PrC6N9 (Cmcm): calculated and measured properties

Volume: calculated: DFT (r2SCAN) 14.79 Å³/atom | expt.: 14.39 Å³/atom (diffraction)